Relaxed structures from a DFT study of interstitial Au in WSe2 (P63/mmc)

They can include metastable forms and reference structures, such as a clean host or a free molecule. Learned potentials proposed many of the starting structures, and made any amorphous part.

A periodic cell (AuSe36W18, charge +1), relaxed in r2SCAN+rVV10:
55
Lattice="9.9001 0 0 4.95 8.5737 0 0 0 13.1509" pbc="T T T"
Se 4.954 0.968 1.732
Se 3.309 3.814 1.732
Se 6.598 3.814 1.734
Se 9.903 3.81 1.726
Se 8.247 6.679 1.726
Se 11.559 6.679 1.725
Se 1.67 0.97 1.792
Se 8.23 0.975 1.793
Se 4.955 6.646 1.794
W 3.322 1.92 3.415
W 6.571 1.92 3.42
W 9.897 1.92 3.424
W 4.946 4.734 3.419
W 8.247 4.765 3.389
W 11.551 4.764 3.387
W 6.61 7.615 3.424
W 9.898 7.627 3.386
W 13.186 7.616 3.422
Se 1.662 0.963 5.07
Se 4.95 0.951 5.072
Se 8.242 0.962 5.071
Se 3.294 3.817 5.072
Se 6.612 3.822 5.074
Se 9.904 3.83 5.057
Se 4.951 6.661 5.071
Se 8.267 6.668 5.057
Se 11.539 6.667 5.056
Se 3.311 1.907 8.089
Se 6.582 1.906 8.087
Se 9.899 1.912 8.073
Se 4.946 4.744 8.087
Se 8.238 4.752 8.07
Se 11.555 4.756 8.072
Se 6.608 7.611 8.073
Se 9.9 7.623 8.072
Se 13.188 7.611 8.075
W 1.663 0.957 9.723
W 8.24 0.959 9.72
W 9.904 3.84 9.725
W 4.953 6.654 9.721
W 8.278 6.654 9.725
W 11.528 6.654 9.729
W 4.951 0.947 9.759
W 3.298 3.81 9.757
W 6.602 3.809 9.755
Se 3.291 1.895 11.419
Se 6.603 1.895 11.418
Se 9.895 1.928 11.35
Se 4.947 4.764 11.418
Se 8.252 4.759 11.41
Se 11.54 4.76 11.412
Se 6.62 7.598 11.352
Se 9.896 7.606 11.412
Se 13.18 7.604 11.352
Au 14.848 8.573 13.148
